{"formula": "Ge₂SeS", "sg": "No. 26", "case": "sheet, 1-layer", "xc": "HSE06@PBE", "ionization energy [eV]": 4.90, "experimental value": "Ge2SeS (alloy, Pnma): ionisation energy = 5.6 eV (XPS)"}
{"formula": "Bi₂Te₂Se", "sg": "No. 166", "case": "sheet, thickness of 3 layers", "xc": "HSE06@PBE", "ionization energy [eV]": 5.13}
{"formula": "cuprite-type Ag2O", "sg": "Pn-3m", "case": "(111) surface, 10.7 Å film", "xc": "DFT (LDA)", "ionization energy [eV]": 5.28}
{"formula": "(112̄0) 2H-aluminum monophosphide surface", "case": "5.8 Å thick film", "xc": "DFT (LDA)", "ionization energy [eV]": 5.94}
{"formula": "GaSe (gallium monoselenide)", "case": "sheet, at an in-plane biaxial strain of +2%", "xc": "DFT-r2SCAN", "ionization energy [eV]": 6.02}
{"formula": "Ba2YTaO6", "sg": "Fm-3m", "case": "(110) surface, 12.0 Å film", "xc": "DFT-r2SCAN", "ionization energy [eV]": 5.42}
{"formula": "Si (elemental silicon)", "case": "(1 1 0) facet, 17.4 Å thick hydrogen-passivated film", "xc": "rev-vdW-DF2", "ionization energy [eV]": 4.67}
{"formula": "scandium aluminum nitride (Sc₃Al₂N₅)", "sg": "No. 12", "case": "(1 0 0) facet, 17.6 Å thick film", "xc": "DFT-PBEsol", "ionization energy [eV]": 4.05}
{"formula": "CdCl2-type anhydrous magnesium chloride", "case": "sheet, thickness of 4 layers", "xc": "HSE06@PBE", "ionization energy [eV]": 9.04}
{"formula": "GeO2", "sg": "C2221", "case": "(110) surface, 13.2 Å film", "xc": "DFT-PBE", "ionization energy [eV]": 6.85}
{"formula": "beta-gallium monosulfide", "sg": "No. 194", "case": "sheet, thickness of 2 layers", "xc": "PBE+D3(BJ)", "ionization energy [eV]": 6.00, "experimental value": "GaS (P63/mmc): ionisation energy = 6.5 eV"}
{"formula": "(112̄0) GaInAsSb surface", "sg": "No. 160", "case": "6.6 Å thick film", "xc": "DFT-PBE", "ionization energy [eV]": 4.78}
{"formula": "(0 1 0) BaSeS surface", "sg": "No. 9", "case": "7.2 Å thick film", "xc": "HSE06@PBE", "ionization energy [eV]": 4.35}
{"formula": "BiSbI₆", "sg": "No. 146", "case": "sheet, thickness of 2 layers", "xc": "r2SCAN+D3(BJ)", "ionization energy [eV]": 6.35}
{"formula": "cadmium zinc sulfide (CdZnS₂)", "sg": "No. 156", "case": "(112̄0) facet, 6.0 Å thick film", "xc": "HSE06@PBE", "ionization energy [eV]": 6.86}
{"formula": "(112̄0) TlGaPAs surface", "sg": "No. 160", "case": "6.2 Å thick film", "xc": "DFT (LDA)", "ionization energy [eV]": 5.18}
{"formula": "(0 1 0) Al₅PAs₃Sb surface", "sg": "No. 8", "case": "4.1 Å thick film", "xc": "r2SCAN+D3(BJ)", "ionization energy [eV]": 5.89}
{"formula": "AlTaO₄ (aluminum orthotantalate)", "sg": "No. 12", "case": "(1 1 0) facet, 10.9 Å thick film", "xc": "DFT (LDA)", "ionization energy [eV]": 7.33}
{"formula": "Tl₂SnCl₆ (thallium hexachlorostannate)", "sg": "No. 225", "case": "(1 1 1) facet, 11.9 Å thick film", "xc": "DFT (LDA)", "ionization energy [eV]": 7.37}
{"formula": "ZrGeO4", "sg": "I41/a", "case": "(001) surface, 10.5 Å film", "xc": "DFT-r2SCAN", "ionization energy [eV]": 7.83}
{"formula": "indium gallium telluride (In₅GaTe₆)", "case": "sheet", "xc": "DFT-r2SCAN", "ionization energy [eV]": 5.64}
{"formula": "Al2NP", "sg": "P3m1", "case": "(11-20) surface, 3.5 Å film", "xc": "rSCAN", "ionization energy [eV]": 6.03}
{"formula": "(112̄0) B₂AsSb surface", "sg": "No. 156", "case": "5.3 Å thick film", "xc": "LAK", "ionization energy [eV]": 5.36}
{"formula": "(1 0 0) IrSbTe surface", "sg": "No. 29", "case": "9.6 Å thick film", "xc": "HSE06@PBE", "remark": "doubtful: the step to a band edge, which was taken from another method's bands, may not hold here", "ionization energy [eV]": 5.08}